Calculated properties

Calculations on CuFe₂Si in Fm3̄m, No. 225 with MACE-MPA-0 (machine-learned potential) yield a bulk modulus of 186 GPa.

With DFT (r2SCAN), we obtain for RuS2 in Pnnm a volume of 15.4 Å³/atom. Measurements on RuS2 (Pa-3) find a volume of 14.72 Å³/atom (diffraction).

With DFT (PBEsol), we obtain for Ir₂TiGa in Fm3̄m, No. 225 (on the lattice of Ir2ZnGa) a density of states within about 0.2 eV of the Fermi level of 1.279 states/eV per atom and a mean Fermi velocity of 1.968 10⁵ m/s.

With PET-OMat-S (machine-learned potential), we obtain for Ta₂W₂Ru in I4/mmm, No. 139 a formation energy of -0.22 eV/atom.

Calculations on Mg₃Zn₃S₅Se in P1, No. 1 (+2.4% uniaxial strain along [100], other dimensions held) with DFT (r2SCAN) yield an electron effective mass of 0.22 m_e.

Calculations on Zr3Si5C8 in P3m1 with hybrid DFT (HSE06) (remark: doubtful: it includes the strain energy of another functional's geometry) yield a formation energy of -0.05 eV/atom.

With DFT (PBEsol), we obtain for Sc4In2GaN7 in I4mm (+2.4% uniaxial strain along [001], other dimensions held) (remark: doubtful: the gap is so narrow that the bands may be crossed or inverted) a theoretical smallest direct gap of 0.262 eV.

With r²SCAN+D3(BJ), we obtain for C₂H₅O₃Re in P2₁/c, No. 14 (at 3 GPa) an electron effective mass of 3.26 m_e.

Calculations on Y₅CoAg₄ in P4/mmm, No. 123 with hybrid DFT (HSE06) yield a magnetic moment of 0.11 μB/atom.

With PET-MAD-S 1.6 (machine-learned potential), we obtain for Ag₃LaAs₂ in P3̄m1, No. 164 a lowest optical phonon at the zone centre (negative if imaginary) of 67.18 cm⁻¹.

Calculations on C₁₈H₁₂Cl₄ in P1̄, No. 2 with rVV10 (remark: doubtful: the cell isn't fully relaxed) yield a formation energy of -0.11 eV/atom.

Calculations on HgPbSe₂ in P4̄m2, No. 115 with hybrid DFT (HSE06) yield a theoretical smallest direct gap of 1.321 eV.

Calculations on Ba₂CuFeO₃S in P4/nmm, No. 129 (-2.4% biaxial strain in the (100) plane) with hybrid DFT (HSE06) yield a magnetic moment of 0.62 μB/atom.

Calculations on Os3O6Br5Cl in Fmm2 with r²SCAN+D3(BJ) yield a volume of 20.4 Å³/atom.

Calculations on cubic GaN (-0.8% uniaxial strain along [110]) with HSE06@PBE yield a theoretical smallest direct gap of 3.010 eV. Experiment gives unstrained GaN (zincblende, F-43m) a band gap of 3.3 eV (0 K, direct).

Calculations on Co₂PtPd in P4/nmm, No. 129 with DFT (r2SCAN) yield a magnetic moment of 1.19 μB/atom.

Calculations on Fe₄Pt₄Ni in I4/mmm, No. 139 (at 16 GPa) with hybrid DFT (HSE06) yield a volume of 13.0 Å³/atom.

With DFT (PBEsol), we obtain for In₂GaP₂As in Immm, No. 71 (at 5 GPa) a reflectance at 589 nm of 56.67 %, a refractive index at 589 nm of 5.256, a refractive index at 193 nm of 1.139 and an extinction coefficient at 193 nm of 2.388.

Calculations on NaSbSe₂ in C2/c, No. 15 (on the lattice of NaSbS2) with DFT (PBEsol) yield a bulk modulus of 39 GPa.

With rev-vdW-DF2, we obtain for tolbachite (CuCl₂) in C2/m, No. 12 a volume of 21.4 Å³/atom. Experiment gives it a volume of 21.92 Å³/atom (diffraction).

Calculations on TiAlO₃ in Pnma, No. 62 (+1.5% biaxial strain in the (001) plane) with PET-OMat-S (machine-learned potential) yield a volume of 9.5 Å³/atom.

With DFT (r2SCAN), we obtain for Pt₃Cu₄ in R3m, No. 160 (at 1.5 GPa) a change in volume of -0.708 %.

Calculations on Sr₃RuS₆ in R3̄c, No. 167 with hybrid DFT (HSE06) yield a theoretical band gap of 0.00 eV.

Calculations on ordered ZnVSe₁.₅S₁.₅ in Pm, No. 6 with LAK (remark: doubtful: it includes the strain energy of another functional's geometry) yield a formation energy of -0.81 eV/atom.

With DFT (r2SCAN), we obtain for Nb₅CN₄ in R3̄m, No. 166 (at 3 GPa) (remark: doubtful) a density of states within about 0.2 eV of the Fermi level of 0.439 states/eV per atom.

Calculations on anti-ThCr2Si2-type La₂BiO₂ with DFT (PBEsol) yield a volume of 22.8 Å³/atom.

Calculations on Mn₂CrSnS₆ in R3, No. 146 with DFT (r2SCAN) (remark: doubtful: the average over energy may be far from the value at the Fermi level itself, and can even change the other way) yield a density of states within about 0.2 eV of the Fermi level of 0.300 states/eV per atom and a spin polarisation near the Fermi level of 65.31 %.

Calculations on CaCuFeGe₂ in I4̄m2, No. 119 (-1.2% biaxial strain in the (001) plane) with DFT (r2SCAN) (remark: not the ground state; doubtful) yield a volume of 17.2 Å³/atom.

Calculations on Hg6SSe2Te3 in Pmm2 with N12 yield a formation energy of -0.13 eV/atom.

With DFT (PBEsol), we obtain for Cu3NbSeTe3 in R3m a static dielectric constant of 10.3.

With DFT-LDA, we obtain for Hf3WO8 in P-4m2 (remark: doubtful: it includes the strain energy of another functional's geometry) a formation energy of -3.41 eV/atom.

With DFT (r2SCAN), we obtain for CaTiPt₆ in P4/mmm, No. 123 a formation energy of -0.81 eV/atom.